Calculated properties

Measurements on CaB6 (Pm-3m) find a formation enthalpy of -28.6 kcal/mol (298 K). When CaB6 (Pm-3m) is calculated with SCAN, the formation energy per atom is -0.46 eV per atom.
We ran HSE06+D3 on lacunar spinel GaV4Se8 (F-43m) and found that its formation energy per atom is -1.00 eV per atom.
We ran vdW-DF2 on h-MnO3Y (P63cm) and found that its formation energy per atom is -3.04 eV per atom.
Experiment gives NiZr (Cmcm) a formation enthalpy of -97.1 kJ/mol (powder, calorimetry). We ran r²SCAN0 on B33 NiZr and found that its formation energy per atom is -0.36 eV per atom.
In experiments on GaNi (Pm-3m), the formation enthalpy is -91 kJ/mol (B2). We ran rev-vdW-DF2 on B2 GaNi (Pm-3m) and found that its formation energy per atom is -0.34 eV per atom.
We ran BEEF-vdW on O7P2Si (Pa-3) and found that its formation energy per atom is -2.21 eV per atom.
We ran optB88-vdW on T′-CuNd2O4 and found that its formation energy per atom is -2.83 eV per atom.
When BaHgS2 (Pmc21) is calculated with hybrid DFT (HSE06), the formation energy per atom is -1.33 eV per atom.
We ran DFT-PBE on cubic double perovskite Ba2MgO6W and found that its formation energy per atom is -2.74 eV per atom.
In the lab, CuInSe2 (I-42d) shows a formation enthalpy of -200 kJ/mol, or -0.52 eV/atom. When chalcopyrite CuInSe2 (I-42d) is calculated with B3LYP, the formation energy per atom is -0.62 eV per atom.
When CsCeCdSe3 (Cmcm) is calculated with PBE+D3, the formation energy per atom is -1.31 eV per atom.
Experiment gives Fe3Si (Fm-3m) a formation enthalpy of -103.2 kJ/mol (298 K, calorimetry by Sommer). When Fe3Si (Fm-3m) is calculated with r²SCANh, the formation energy per atom is -0.11 eV per atom.
When CsIO3 (phase not stated) is measured, the formation enthalpy is -525.9 kJ/mol (298 K). We ran r²SCAN+rVV10 on CsIO3 (R3m) and found that its formation energy per atom is -1.09 eV per atom.
In the lab, Al2Y (Fd-3m) shows a formation enthalpy of -160 kJ/mol (give or take 0.026, at 298 K, by high-temperature Calvet calorimetry). We ran BEEF-vdW, with its ensemble's spread on Al2Y (Fd-3m) and found that its formation energy per atom is -0.55 eV per atom.
When In2S6Zn3 (P3m1) is calculated with r²SCAN+D3, the formation energy per atom is -0.81 eV per atom.
Experiment gives La2Zr2O7 (Fd-3m) a formation enthalpy of -4102 kJ/mol, or -3.865 eV/atom (powder, 298 K, high-temperature oxide melt drop solution calorimetry). When La2Zr2O7 (Fd-3m) is calculated with optB86b-vdW, the formation energy per atom is -3.70 eV per atom.
We ran r²SCAN+D3 on Ni12P7Yb2 (P-6) and found that its formation energy per atom is -0.82 eV per atom.
We ran BEEF-vdW, with its ensemble's spread on Au2Lu (I4/mmm) and found that its formation energy per atom is -0.81 eV per atom.
When AlP (F-43m) is measured, the formation enthalpy is -39.3 kcal/mol, or -0.852 eV/atom (298 K). When zinc-blende AlP is calculated with HSEsol, the formation energy per atom is -0.71 eV per atom.
As measured, C4K2N4Zn (Fd-3m) has a formation enthalpy of -100 kJ/mol (298 K). We ran r²SCAN0 on C4K2N4Zn (Fd-3m) and found that its formation energy per atom is -0.20 eV per atom.
As measured, BiClO (P4/nmm) has a formation enthalpy of -87.7 kcal/mol (298 K). We ran vdW-DF3-opt2 on tetragonal BiClO (P4/nmm) and found that its formation energy per atom is -1.47 eV per atom.
We ran DFT-PBE on ClO12P3Pb5 (P63/m) and found that its formation energy per atom is -1.86 eV per atom.
We ran DFT-PBE on Ag7P3PbS12 (P21/c) (remark: it relaxed far from the starting structure) and found that its formation energy per atom is -0.22 eV per atom.
When BCo2 (I4/mcm) is calculated with DFT-PBE, the formation energy per atom is -0.24 eV per atom.
Experiment gives IrSi (Pnma) a formation enthalpy of -127.6 kJ/mol (powder, high-temperature mixing calorimetry). When orthorhombic IrSi is calculated with PBE+D3, the formation energy per atom is -0.74 eV per atom.
When I3Zr (phase not stated) is measured, the formation enthalpy is -397.48 kJ/mol (298 K). When I3Zr (Pmmn) is calculated with rev-vdW-DF2, the formation energy per atom is -0.96 eV per atom.
When vacancy-ordered double perovskite Cs2TeBr6 (Fm-3m) is calculated with hybrid DFT (HSE06), the formation energy per atom is -1.18 eV per atom.
Experiment gives NaNbO3 (Pbcm) a formation enthalpy of -1315.9 kJ/mol (298 K). We ran DFT (LDA) on antiferroelectric orthorhombic NaNbO3 (Pbcm) and found that its formation energy per atom is -2.81 eV per atom.
In the lab, O10P4 (R3c) shows a formation enthalpy of -2984 kJ/mol (hexagonal, single crystal, 298.15 K, relative to white phosphorus). We ran LAK on hexagonal O10P4 and found that its formation energy per atom is -2.06 eV per atom.
When B4O7Pb (Pmn21) is measured, the formation enthalpy is -2858 kJ/mol (298 K). When B4O7Pb (Pmn21) is calculated with HSE06+D3, the formation energy per atom is -2.37 eV per atom.
We ran PBE+D3 on F2S3SnSr2 (Pnma) and found that its formation energy per atom is -2.26 eV per atom.
In the lab, Ir2S3 (Pbcn) shows a formation enthalpy of -240 kJ/mol (298 K, thermochemical tables). When Ir2S3 (Pbcn) is calculated with vdW-DF2, the formation energy per atom is -0.38 eV per atom.